crystal; symmetry; method; volume at 300 K with vibrations by r2SCAN+U [Å³ per atom]; observed
Mn3Al8O18; R-3; r²SCAN+U, at 300 K with vibrations; 8.78; -
Cs2PbMnF6; Fm-3m; r²SCAN+U, at 300 K with vibrations; 19.35; -
α-manganese sulphate; -; r²SCAN+U, at 300 K with vibrations; 12.32; volume = 12.09 Å³/atom (diffraction)
AlCr(BO3)2; R-3; r²SCAN+U, at 300 K with vibrations; 8.38; -